Simulation summary

Crystal & Space group & Case & Functional & Remark & Atomic volume [Å^3/atom] & lab value \\
\hline
MgYZn$_{2}$Hg intermetallic & I$\bar{4}$m2, tetragonal & - & r²SCAN-L & - & 20.5 & - \\
SnSbAs$_{2}$ & Cm, monoclinic & - & LDA & - & 24.1 & - \\
CsTe (cesium telluride) & Pbam, orthorhombic & - & LDA & - & 40.0 & - \\
Pb$_{4}$AsI$_{5}$ & C2/m, monoclinic & - & r²SCAN & - & 40.3 & - \\
zinc-blende magnesium selenide & F$\bar{4}$3m, cubic & - & r²SCAN & - & 26.3 & - \\
LiRuF$_{6}$ (lithium ruthenium fluoride) & P312, trigonal & -1.2% biaxial strain in the (0001) plane & r²SCAN & - & 11.6 & - \\
MnCo2S4 & P-1 & - & SevenNet-0 (machine-learned potential) & not the ground state & 14.0 & - \\
LaZn$_{2}$Al$_{2}$ intermetallic & I4/mmm, tetragonal & - & LDA & - & 18.8 & volume 20.29 Å³/atom (diffraction) \\